PBE+SOC predicts that RbGeBr2I (P4/mmm, #123) (remark: without LO-TO splitting) has an ω_max(Γ) of 71 cm⁻¹.

GFN1-xTB (tight binding) predicts that Sn2GeSi (P-4m2) (remark: without LO-TO splitting) has an ω_max(Γ) of 339 cm⁻¹.

PBE+D3(BJ) predicts that 1T-titanium diselenide (P-3m1, #164) (remark: without LO-TO splitting) has an ω_max(Γ) of 312 cm⁻¹.

PET-OMat-S (machine-learned potential) gives ordered Ga0.5Al0.5P (R3m, #160) (+1.2% [0001]/[1-100] shear strain) (remark: without LO-TO splitting) an ω_max(Γ) of 441 cm⁻¹.

PBE+D3(BJ) gives BiSbTe2 (P3m1, #156) ((0001) biaxial strain, ε = -2.4%) (remark: without LO-TO splitting) an ω_max(Γ) of 167 cm⁻¹.

DFT-PBEsol predicts that B2 ZrRu (Pm-3m, #221) ((001) biaxial strain, ε = -1.2%) (remark: without LO-TO splitting) has an ω_max(Γ) of 197 cm⁻¹.

In experiments on SrF2 (Fm-3m), the highest zone-centre phonon is 383 cm⁻¹ (fluorite, 300 K). r2SCAN+D3(BJ) predicts that cubic strontium fluoride (remark: doubtful; without LO-TO splitting) has an ω_max(Γ) of 301 cm⁻¹.

DFT-PBE predicts that AlB2-type hafnium diboride (P6/mmm, #191) (remark: without LO-TO splitting) has an ω_max(Γ) of 804 cm⁻¹.

In experiments on unstrained Cu2O (cuprite, Pn-3m), the highest zone-centre phonon is 605 cm⁻¹ (single crystal, infrared reflectance with Kramers-Kronig transformation). PET-MAD-S 1.6 (machine-learned potential) predicts that Cu2O (Pn-3m) (-3% uniaxial strain along [111]) (remark: without LO-TO splitting) has an ω_max(Γ) of 666 cm⁻¹.

r2SCAN+rVV10 gives CdCl2-type NiCl2 (R-3m) (-3% biaxial strain in the (0001) plane) (remark: without LO-TO splitting) an ω_max(Γ) of 295 cm⁻¹.

In the lab, unstrained Al2O3 (corundum, R-3c) shows a highest zone-centre phonon of 751 cm⁻¹ (ceramic, Raman backscattering). DFT-PBE predicts that alpha-Al2O3 (R-3c) (-3.6% biaxial strain in the (0001) plane, other dimensions held) (remark: without LO-TO splitting) has an ω_max(Γ) of 800 cm⁻¹.

Experimentally, unstrained CuInO2 (3-layer polytype, R-3m) has a highest zone-centre phonon of 678 cm⁻¹ (powder, Raman). DFT-PBEsol predicts that 3R-copper indium oxide ((10-10) biaxial strain, ε = -0.5%) (remark: without LO-TO splitting) has an ω_max(Γ) of 664 cm⁻¹.

optB88-vdW predicts that HfZrS3Se (P3m1) (remark: without LO-TO splitting) has an ω_max(Γ) of 325 cm⁻¹.

SevenNet-0 (machine-learned potential) gives Al3Mn (Pm-3m, #221) (remark: without LO-TO splitting) an ω_max(Γ) of 333 cm⁻¹.

MACE-MPA-0 (machine-learned potential) predicts that PbAu2Se4 (I41/a, #88) (remark: without LO-TO splitting) has an ω_max(Γ) of 202 cm⁻¹.

In experiments on AlSb (F-43m), the highest zone-centre phonon is 319 cm⁻¹ (infrared reststrahlen reflectivity). PET-OMAD-S (machine-learned potential) gives AlSb (F-43m) (remark: without LO-TO splitting) an ω_max(Γ) of 309 cm⁻¹.

DFT-PBE predicts that InAl2P2Sb (P3m1, #156) (same cell size and shape as InAl2P2As) (remark: without LO-TO splitting) has an ω_max(Γ) of 455 cm⁻¹.

PET-OMAD-S (machine-learned potential) gives KNaZn2F6 (Fm-3m) (remark: without LO-TO splitting) an ω_max(Γ) of 537 cm⁻¹.

In the lab, CdTe (F-43m) shows a highest zone-centre phonon of 141 cm⁻¹ (Raman scattering). Stillinger-Weber (force field) predicts that hexagonal cadmium telluride (remark: without LO-TO splitting) has an ω_max(Γ) of 204 cm⁻¹.

As measured, MoSSe (P3m1) has a highest zone-centre phonon of 442 cm⁻¹ (film, 1 layer, 10 K, Raman). PBE+D3(BJ) gives 3R-MoSSe (+1% [11-20] uniaxial strain) (remark: without LO-TO splitting) an ω_max(Γ) of 435 cm⁻¹.

DFT-PBEsol gives TlAlPAs (Pmm2, #25) (remark: without LO-TO splitting) an ω_max(Γ) of 400 cm⁻¹.

DFT-r2SCAN gives a nanosheet of ordered In0.5Ga0.5S (remark: without LO-TO splitting) an ω_max(Γ) of 334 cm⁻¹.

DFT-PBEsol predicts that Co3Fe (Pm-3m, #221) (remark: without LO-TO splitting) has an ω_max(Γ) of 309 cm⁻¹.

DFT (LDA) predicts that RuGe (Pm-3m) (on the lattice of RuSi) (remark: without LO-TO splitting) has an ω_max(Γ) of 219 cm⁻¹.

PET-OMat-S (machine-learned potential) gives InGaPBi (R3m) (remark: without LO-TO splitting) an ω_max(Γ) of 308 cm⁻¹.

DFT-PBEsol predicts that TaVN2 (P-6m2, #187) ((0001) biaxial strain, ε = +2%) (remark: without LO-TO splitting) has an ω_max(Γ) of 630 cm⁻¹.

In experiments on unstrained Si (4-layer polytype, P63/mmc), the highest zone-centre phonon is 516 cm⁻¹ (powder, Raman at room temperature). modified Tersoff (force field) gives lonsdaleite silicon (-1% [1-100] uniaxial strain) (remark: without LO-TO splitting) an ω_max(Γ) of 630 cm⁻¹.

Measurements on AgInSe2 (I-42d) find a highest zone-centre phonon of 219 cm⁻¹ (single crystal, polarised far-infrared reflectivity at room temperature). DFT (LDA) predicts that chalcopyrite AgInSe2 (I-42d) (remark: without LO-TO splitting) has an ω_max(Γ) of 211 cm⁻¹.

PET-OMat-S (machine-learned potential) gives Hf3Nb2WN6 (Cmmm) (remark: without LO-TO splitting) an ω_max(Γ) of 570 cm⁻¹.

PET-OMat-S (machine-learned potential) gives ScGa3C (Pm-3m, #221) (remark: without LO-TO splitting) an ω_max(Γ) of 284 cm⁻¹.

DFT (LDA) predicts that Cr2Te3 (chromium(III) telluride) (R-3, #148) (remark: without LO-TO splitting) has an ω_max(Γ) of 243 cm⁻¹.

DFT-PBEsol gives B2 CoGa (Pm-3m) (remark: doubtful: differences from other cells or methods may come from unequal k-meshes, smearings or other settings; without LO-TO splitting) an ω_max(Γ) of 245 cm⁻¹.